| Compound | Space group | System | Theory | Remark | Result | experiment |
|---|---|---|---|---|---|---|
| rock-salt HfC | Fm$\bar{3}$m | uniaxial ε_[001] = +1.5%, ε$_⊥$ = 0 | SevenNet-l3i5 (machine-learned potential) | without LO-TO splitting | ω$_{max}$(Γ) 312 1/cm | - |
| MgScSe$_2$I | P2/m | with the lattice vectors of MgAlSe$_2$I | DFT-PBEsol | - | mean nearest-neighbour (NN) spacing 2.639 Å; average nearest-neighbor distance at the 4-coordinate Sc site 2.587 Å | - |
| K$_2$Ge$_2$Se$_5$ | P2$_1$/m | shear strain of +2.25% between the [001] and [010] directions | DFT-PBE | - | τ 0.050 GPa | - |
| CoAl | P6$_3$/mmc | (11$\bar{2}$0)-layered antiferromagnetic order | DFT-PBEsol | - | mean atomic volume 11.9 Å³ per atom | - |
| HfTaNb$_2$N$_4$ | R$\bar{3}$m | - | MACE-MPA-0 (machine-learned potential) | - | mean atomic volume 11.2 Å³ per atom | - |
| Se | P3$_1$21 | - | PET-MAD-S 1.6+D3(BJ) (machine-learned potential) | doubtful: it relaxed to a cell whose proportions differ from the given one's by over 8% | G$_H$ 8.03 GPa; modulus of elasticity (Hill average) 19.90 GPa; single-crystal elastic constant C11 14.72 GPa; single-crystal elastic constant C12 4.55 GPa; single-crystal elastic constant C13 8.79 GPa; single-crystal elastic constant C33 68.31 GPa | shear modulus 6.6 GPa (trigonal gray, polycrystal), Young's modulus 23.4 GPa (hexagonal, isotropic average from single-crystal elastic constants, ultrasonics), C11 18.6 GPa (trigonal, single crystal, 298 K), C12 7.1 GPa (hexagonal, single crystal, 300 K), C13 20.2 GPa (at room temperature, on a single crystal), C33 74.1 GPa |
| Pd$_2$RuNiGe$_2$ | P$\bar{6}$m2 | - | DFT-PBEsol | - | enthalpy of formation -0.28 eV/atom | - |
| LiLaGeP2 | Pmmm | - | PET-OMAD-S (machine-learned potential) | - | lowest optical phonon frequency at Γ (imaginary shown as negative) 74.41 1/cm | - |
| Cu2GaAlO4 | P-3m1 | - | MACE-MPA-0 (machine-learned potential) | - | G$_H$ 64.24 GPa; modulus of elasticity (Hill average) 168.8 GPa; single-crystal elastic constant C11 232.9 GPa; single-crystal elastic constant C12 79.47 GPa; single-crystal elastic constant C13 86.83 GPa; single-crystal elastic constant C33 445.0 GPa | - |
| HfTaC2 | P4/mmm | - | DFT-PBE | - | enthalpy of formation -0.83 eV/atom | - |
| FeNbS$_4$ | P$\bar{6}$m2 | - | rev-vdW-DF2 | - | mean atomic volume 17.6 Å³ per atom | - |
| Ag2CuTi | P4/mmm | at 16 GPa | DFT-PBEsol | doubtful | net spin moment 0.45 Bohr magnetons per atom | - |
| alpha-CoI$_2$ | - | - | rVV10 | not the ground state; without LO-TO splitting | ω$_{max}$(Γ) 137 1/cm | - |
| HfZr2N3 | P-3m1 | - | DFT-PBEsol | - | lowest optical phonon frequency at Γ (imaginary shown as negative) 125.5 1/cm | - |
| TaSnTe$_4$ | P$\bar{6}$m2 | - | r2SCAN+rVV10 | - | DOS within ~0.2 eV of E$_F$ 0.771 states/eV per atom | - |
| Fe$_2$O$_3$ | R$\bar{3}$c | ε$_{biax}$ = +2% in the (0001) plane | DFT-PBEsol | doubtful: the average over energy may be far from the value at the Fermi level itself, and can even change the other way | DOS within ~0.2 eV of E$_F$ 0.814 states/eV per atom | - |
| Ni3Sn4 | C2/m | - | DFT-PBE | - | mean atomic volume 18.8 Å³ per atom | volume 17.86 Å³/atom (diffraction) |
| Ba$_2$SnTiO$_6$ | Fm$\bar{3}$m | - | DFT-PBE | - | enthalpy of formation -2.62 eV/atom | - |
| rock-salt RbF | Fm-3m | -2% biaxial strain in the (110) plane | RPBE+D3 | doubtful | direction-averaged hole mass m$_h$ (harmonic mean) 3.559 m_0 | - |
| GaAlP2 | R3m | - | DFT-r2SCAN | doubtful: it includes the strain energy of another functional's geometry | enthalpy of formation -0.63 eV/atom | - |
| Cs$_2$Te | Fm$\bar{3}$m | - | DFT-HSE06 | - | computed energy gap 2.54 eV | Cs2Te (Pnma): band gap 3.2 eV (p-type) |
| hexagonal CdTe | P6$_3$mc | - | DFT-PBE | without LO-TO splitting | ω$_{max}$(Γ) 135 1/cm | CdTe (F-43m): highest zone-centre phonon 141 cm⁻¹ (Raman scattering) |
| Pt$_3$Cd | Pm$\bar{3}$m | - | PET-OMAD-S (machine-learned potential) | - | G$_H$ 57.18 GPa; modulus of elasticity (Hill average) 156.3 GPa; single-crystal elastic constant C11 241.5 GPa; single-crystal elastic constant C12 172.9 GPa; single-crystal elastic constant C44 80.60 GPa; Poisson's ratio (Voigt–Reuss–Hill average) 0.367 | - |
| FeRu | P4/mmm | uniaxially strained by +1% along [100] | SevenNet-l3i5 (machine-learned potential) | - | lowest optical phonon frequency at Γ (imaginary shown as negative) 107.0 1/cm | - |
| HfPd$_3$ | R$\bar{3}$m | - | DFT-r2SCAN | - | density ρ 13.09 g/cm³; mean nearest-neighbour (NN) spacing 2.787 Å; unit-cell parameter a 5.617 Å; unit-cell parameter c 20.80 Å; average nearest-neighbor distance at the 12-coordinate Pd site 2.815 Å | - |
| SrC$_2$N$_2$S$_2$ | C2/c | ε$_{biax}$ = -2% in the (001) plane | DFT-r2SCAN | - | computed energy gap 4.22 eV | - |
| ZrTiTe4 | - | sheet, +1.5% biaxial strain in its plane | DFT-PBEsol | - | mean nearest-neighbour (NN) spacing 2.792 Å; separation of the outermost nuclei along the surface normal 3.562 Å; shortest bond length from Te to its first coordination sphere 2.774 Å; maximum distance from Te to its first-shell neighbors 2.868 Å | - |
| Lu$_3$Sc$_5$Te | P$\bar{6}$2m | - | revPBE | doubtful: it includes the strain energy of another functional's geometry | enthalpy of formation -0.27 eV/atom | - |
| ordered W$_{0.5}$Mo$_{0.5}$S$_2$ | P$\bar{6}$m2 | ε$_{biax}$ = +1.5% in the (0001) plane | GFN1-xTB (tight binding) | doubtful: it relaxed to a cell whose proportions differ from the given one's by over 8% | ΔE vs. the undeformed cell 5.030 meV/atom; avg. in-plane stress (+ = tension) 3.035 GPa | - |
| WVC$_2$ | Pmm2 | ε$_{biax}$ = +1% in the (001) plane | MACE-MPA-0 (machine-learned potential) | - | mean atomic volume 10.0 Å³ per atom | - |
| quartz (SiO$_2$) | P3$_2$21 | - | PBE+D3(BJ) | - | mean atomic volume 12.4 Å³ per atom | volume 12.58 Å³/atom (diffraction) |
| PbHgS$_2$ | R3m | - | DFT (LDA) | - | enthalpy of formation -0.26 eV/atom | - |